DFT results

With revTPSS, we obtain for MoP [P63/mmc] (started as P63/mmc) a density of states within about 0.2 eV of the Fermi energy of 0.420 states/eV per atom.
With PBE0@PBE, we obtain for GaAlO3 [R3c] (+0.8% uniaxial strain along [0001]) a computed E$_g$^dir of 6.434 eV. Measurements on GaAlO3 (alloy, R-3c) find a band gap of 6.45 eV (film, XPS energy-loss onset).
With PBEsol, we obtain for monoclinic AlIn$_3$N$_4$ [Pm] a cell parameter a of 5.547 angstrom, a unit-cell edge length b of 3.413 angstrom, a unit-cell parameter c of 5.953 angstrom, a theoretical density of 6.299 g/cm^3, an average nearest-neighbour interatomic distance of 2.020 angstrom and a β (conventional cell) of 90.24 °.
Calculations on defect chalcopyrite zinc thiogallate (+0.5% uniaxial strain along [100]) with GLLB-SC yield a m$_e$* of 0.25 m_0.
Calculations on rhombohedral RuTiO$_3$ [R3c] (-3% biaxial strain in the (0001) plane, other dimensions held) with PBEsol yield a computed E$_g$ of 0.25 eV.
Calculations on rhombohedral CuHFCl [R3m] (+1% biaxial strain in the (0001) plane) with r2SCAN+D4 yield a m$_e$* of 0.39 m_0.
With AM05, we obtain for rhombohedral InNaClI [R3m] (at 2 GPa) a computed E$_g$^dir of 2.534 eV.
Calculations on tetragonal NbTiO$_4$ [I$\bar{4}$m2] with rSCAN yield a density of states within about 0.2 eV of the Fermi energy of 0.446 states/eV per atom, a degree of spin polarisation around E$_F$ of 73.05 % and a largest on-site spin moment of 0.451 Bohr magnetons.
Calculations on tetragonal NiCoHfSi$_2$ [I$\bar{4}$m2] with PBEsol yield a density of states within about 0.4 eV of the Fermi energy of 0.670 states/eV per atom and an energy relative to the P4/nmm ordering of 24.97 meV atom⁻¹.
Calculations on trigonal Sn$_2$SiGe$_3$ [P3m1] with r2SCAN yield an E$_f$ of 0.13 eV/atom.
Calculations on MnTe [Fm-3m] with PBE (remark: not the ground state) yield a magnetic moment of 2.21 Bohr magnetons per atom.
With PBE, we obtain for cubic TaGe [F$\bar{4}$3m] a density of states within about 0.2 eV of the Fermi energy of 0.855 states/eV per atom, an average Fermi velocity of 3.668 10⁵ m/s, an elastic stiffness coefficient c$_{11}$ of 98.04 GPa, an elastic stiffness coefficient c$_{12}$ of 84.80 GPa and an elastic stiffness coefficient c$_{44}$ of -11.62 GPa.
With r2SCAN, we obtain for tetragonal tungsten trioxide (WO$_3$) [P$\bar{4}$2$_1$m] (remark: doubtful: it includes the strain energy of another functional's geometry) an E$_f$ of -2.30 eV/atom. When WO3 (P21/c) is measured, the formation enthalpy is -842.9 kJ/mol, or -2.184 eV/atom.
Calculations on cubic zinc hexafluorozirconate (ZnZrF$_6$) [Fm$\bar{3}$m] with PBE yield an average volume per atom of 16.9 Å3/atom.
With PBEsol, we obtain for hexagonal Sn$_3$Sc$_5$ [P6$_3$/mcm] an E$_f$ of -0.76 eV/atom.
With PBE, we obtain for orthorhombic AlIn$_2$Sc$_2$N$_5$ [Imm2] an average volume per atom of 11.6 Å3/atom.
With r2SCAN, we obtain for rhombohedral Sn$_2$Cu$_3$Ni$_3$ [R3m] an E$_f$ of -0.02 eV/atom.
Calculations on orthorhombic La$_2$Se$_2$HI [Pmm2] (+2% biaxial strain in the (100) plane, other dimensions held) with PET-OMat-S (machine-learned potential) yield a strain-induced change in total energy of 3.345 meV atom⁻¹ and an avg. in-plane stress (+ = tension) of 0.847 GPa.
With PBE, we obtain for Ru2PtNi [P4mm] (-1.2% biaxial strain in the (001) plane) a cell parameter a of 2.664 angstrom, a unit-cell parameter c of 7.558 angstrom, a theoretical density of 14.11 g/cm^3, an average nearest-neighbour interatomic distance of 2.627 angstrom, a shortest Ni–neighbor distance in the first coordination shell of 2.608 angstrom and a maximum first-shell bond length around nickel of 2.673 angstrom.
Calculations on PbGe7 [P3m1] (-1% uniaxial strain along [0001]) with SevenNet-0 (machine-learned potential) yield an average volume per atom of 26.3 Å3/atom.
Calculations on monoclinic scandium aluminate (ScAlO$_3$) [C2/m] (+1.5% biaxial strain in the (001) plane, other dimensions held) with rigid-ion Morse (force field) yield a strain-induced change in total energy of 6.711 meV atom⁻¹ and an avg. in-plane stress (+ = tension) of 6.616 GPa.
With PBE, we obtain for InCuSc2O4 [P-6m2] a theoretical density of 4.946 g/cm^3, an average nearest-neighbour interatomic distance of 2.043 angstrom, a cell parameter a of 3.218 angstrom, a unit-cell parameter c of 12.44 angstrom and a ⟨d$_{NN}$⟩ (Sc site, 6-fold coordination) of 2.132 angstrom.
Calculations on monoclinic ZrHfGe$_2$O$_8$ [P2] with MACE-MPA-0 (machine-learned potential) yield a Voigt–Reuss–Hill shear modulus of 69.04 GPa, a Young's modulus E in the Hill approximation of 183.1 GPa, a Hill-averaged Poisson ratio of 0.326, a longitudinal acoustic velocity (polycrystalline average) of 6.268 km s⁻¹, an isotropic aggregate V$_S$ of 3.188 km s⁻¹ and a Debye characteristic temperature from elastic data of 477.4 K.
Calculations on AlGaSb2 [P-4m2] with LDA yield a m$_e$* of 0.11 m_0.
Calculations on Sn2Ge3Si3 [P3m1] (at 2 GPa) with rev-vdW-DF2 yield a computed E$_g$ of 0.00 eV.
With PET-OMat-S+D3(BJ) (machine-learned potential), we obtain for rhombohedral GeSi$_5$N$_8$ [R$\bar{3}$m] (-1.5% biaxial strain in the (0001) plane) a strain-induced change in total energy of 9.839 meV atom⁻¹ and an avg. in-plane stress (+ = tension) of -12.73 GPa.
With PBEsol, we obtain for rhombohedral Zr$_3$N [R$\bar{3}$c] an average volume per atom of 17.7 Å3/atom.
Calculations on orthorhombic Ge$_3$Si$_5$ [Amm2] (+3% biaxial strain in the (001) plane) with GFN1-xTB (tight binding) yield an average volume per atom of 23.5 Å3/atom.
With PBEsol, we obtain for cubic Co$_2$Mo [Fd$\bar{3}$m] (+1.5% uniaxial strain along [001]) a theoretical density of 10.06 g/cm^3, an average nearest-neighbour interatomic distance of 2.438 angstrom, a shortest Mo–neighbor distance in the first coordination shell of 2.707 angstrom, a maximum first-shell bond length around molybdenum of 2.840 angstrom and a ⟨ε$_⊥$⟩ of -0.436 %.
Calculations on rhombohedral AgAuBr$_2$ [R3m] with PBEsol (remark: doubtful) yield a unit-cell parameter c of 20.54 angstrom.
With PBEsol, we obtain for tetragonal MoHf$_2$Si$_6$ [I4/mmm] an E$_f$ of -0.49 eV/atom.
Calculations on monoclinic TaInCl$_8$ [P2] with PW91 (remark: doubtful: it includes the strain energy of another functional's geometry) yield an E$_f$ of -1.27 eV/atom.